First-principles data

Task: estimate the PBE+D3(BJ) result for Hf4ZrS10 [C2/m, #12] (remark: without LO-TO splitting).
Answer: top optical phonon 334 cm⁻¹

Q: What does r2SCAN+D3(BJ)-ATM give for a 2D sheet of 1T-titanium(IV) telluride [P-3m1, #164] (4-layer stack)?
A: The computed band gap is 0.00 eV.
In the lab, bulk TiTe2 (P-3m1) shows a band gap of 0 eV (metallic, no gap).

Q: What does DFT-PBEsol give for a thin film exposing the (001) face of AgCu (~9 Å thick, outermost Ag replaced by Ir)?
A: The mean distance to the nearest neighbour is 2.543 Å, the height between the outermost atoms is 6.583 Å and the distance from a replaced site to the nearest atom of the rest of the film is 2.508 Å.

Task: estimate the DFT-r2SCAN result for a 2D sheet of ZrS2 (zirconium disulphide) [P-3m1, #164] (thickness 1 layer).
Answer: ionization potential 6.73 eV
As measured, ZrS2 (P-3m1) has an ionisation energy of 6.9 eV (single crystal, (001) face, photoemission threshold).

Task: estimate the HSEsol result for a neutral Sb vacancy (site 1 of 3) in BiSb3Te6 [Cm, #8] (30-atom host supercell) (remark: doubtful).
Answer: net spin moment of the cell 0.493 μB and largest spin moment on one atom 0.038 μB

Task: estimate the HSEsol result for chalcopyrite copper indium selenide(1 1 0) surface [I-42d, #122] (8.2 Å thick).
Answer: electron affinity 4.22 eV
In experiments on CuInSe2 (chalcopyrite, I-42d), the electron affinity is 4.58 eV (300 K).

Task: estimate the DFT-PBEsol result for a neutral C vacancy (site 1 of 2) in 4H-SiC [P63mc] (72-atom cell) (remark: doubtful).
Answer: net spin moment of the cell 2 μB

Q: What does DFT-PBEsol give for TiGeSi(1 1 0) surface [Fdd2, #43] (6.4 Å thick)?
A: The work function is 4.29 eV.

Q: What does MACE-MPA-0 (machine-learned potential) give for Ti incorporated on the Ta sublattice in K2TaNbO6 [P4/mmm, #123] (1/4 substitution)?
A: The substitution energy is 1.59 eV.

Task: estimate the DFT-PBEsol result for Fe2SiP(0 1 0) surface [Pmc21, #26] (17.7 Å thick) (remark: doubtful).
Answer: density of states within about 0.2 eV of the Fermi level 1.016 states/eV per atom

Task: estimate the DFT-PBEsol result for Cl incorporated on the O sublattice (next to 2 Fe and 1 Nb) in FeNbO4 (ferric niobate) [Cmmm, #65] (+2% biaxial strain in the (001) plane ({001} in the parent tetragonal cell), 1/16 doping) (remark: not the ground state; doubtful).
Answer: density of states within about 0.4 eV of the Fermi level 0.300 states/eV per atom and spin polarisation near the Fermi level -61.24 %

Task: estimate the PBEsol+D3(BJ) result for Si incorporated on the Ga sublattice (site 1 of 2) in InGa2As3 [P21, #4] (1/8 substitution) (remark: doubtful: it includes the strain energy of another functional's geometry).
Answer: substitution energy 1.09 eV

Q: What does DFT-PBE give for a (1 0 0) slab of ZnSiO3 (zinc metasilicate) [C2/m, #12] (5.0 Å thick)?
A: The electron affinity is 4.46 eV.

Q: What does r2SCAN+SOC give for La2BC3 [Amm2, #38] (remark: doubtful: it includes the strain energy of another functional's geometry)?
A: The energy of mixing from LaC2 and LaB2 in the I4/mmm structure is -50.73 meV/atom.

Q: What does DFT-PBEsol give for YPdAl [P31m, #157]?
A: The density of states within about 0.4 eV of the Fermi level is 0.667 states/eV per atom.

Task: estimate the DFT-PBEsol result for a neutral C interstitial defect in RuO2 (ruthenia) [P42/mnm, #136] (oxygen-rich, 24 atoms/cell).
Answer: defect formation energy 3.37 eV

Q: What does DFT-PBEsol give for ilmenite-type magnesium metagermanate(0001) surface [R-3, #148] (18.6 Å thick)?
A: The electron affinity is 2.25 eV.

Q: What does PET-OMat-S (machine-learned potential) give for the (001) surface of Ta2VC3 [Immm] (18.6 Å film)?
A: The surface energy is 2.94 J/m².

Q: What does optB88-vdW give for a 2D sheet of W2NbS4Se2 [Cm, #8] (thickness 1 layer) (remark: doubtful)?
A: The density of states at the Fermi level is 0.461 states/eV per atom.

Q: What does DFT (LDA) give for a neutral O vacancy (site 2 of 8) in MgZnO2 [P3m1] (48-atom cell)?
A: The mean outward shift of the defect site's first shell of neighbours is -0.241 Å and the largest shift of a host atom is 0.343 Å.

Task: estimate the DFT-PBE result for InAlP2 [Cm].
Answer: mean electronic relative permittivity 9.408 and long-wavelength refractive index (mean over directions) 3.067
When InAlP2 (alloy, F-43m) is measured, the refractive index is 2.9251 (film, at 1735.21 nm, spectroscopic ellipsometry at 1.735 µm).

Task: estimate the PET-OMat-S (machine-learned potential) result for MgGeN2 (magnesium germanium nitride) [R3m, #160].
Answer: bulk modulus 125 GPa

Q: What does DFT-PBE give for MgLaHg2(1 1 0) surface [Fm-3m, #225] (7.9 Å thick)?
A: The density of states within about 0.2 eV of the Fermi level is 0.884 states/eV per atom.

Q: What does DFT-PBE give for a (1 1 0) slab of Mo (molybdenum) [Im-3m, #229] (4.4 Å thick)?
A: The work function is 4.38 eV.
When it is measured, the work function is 4.95 eV ((110) face).

Q: What does RPBE give for t-zirconium(IV) oxide(1 0 0) surface (7.2 Å thick) (remark: doubtful: it includes the strain energy of another functional's geometry)?
A: The surface energy is 0.93 J/m².
Experimentally, ZrO2 (tetragonal, P42/nmc) has a mean surface energy of 0.9 J/m² (nanostructure, surface enthalpy, nanocrystalline samples, area from XRD crystallite size, oxide melt solution calorimetry).

Task: estimate the DFT-PBE result for La2NiS4 [I4/mmm].
Answer: computed band gap 0.00 eV

Q: What does DFT-PBEsol give for Ba2FeNbO6 (barium ferroniobate) [P4/mmm, #123]?
A: The lattice constant a is 3.993 Å and the lattice constant c is 8.261 Å.

Q: What does PET-MAD-S 1.6 (machine-learned potential) give for a neutral P vacancy in Pt10AuAlP2 [Pmmm, #47] (28-atom supercell, elemental reference states)?
A: The defect formation energy is 2.89 eV.

Task: estimate the DFT-PBE result for the (11-20) surface of In2CS [R3m] (5.7 Å film) (remark: doubtful: it includes the strain energy of another functional's geometry).
Answer: surface energy 0.80 J/m²

Q: What does HSE06@PBE give for a sheet of Sn2Pt2S7Se [Cm] (2 layers)?
A: The computed band gap is 2.09 eV.

Q: What does PBEsol+D3 give for Ge3Sn2SiN8 [Pm]?
A: The mean electron mass is 0.23 electron masses.

Q: What does DFT-PBEsol give for the (110) surface of FeNiB [Fmmm] (5.3 Å film)?
A: The mean distance to the nearest neighbour is 2.039 Å, the distance between the film's outermost nuclei is 4.640 Å and the shortest distance between two atoms is 1.971 Å.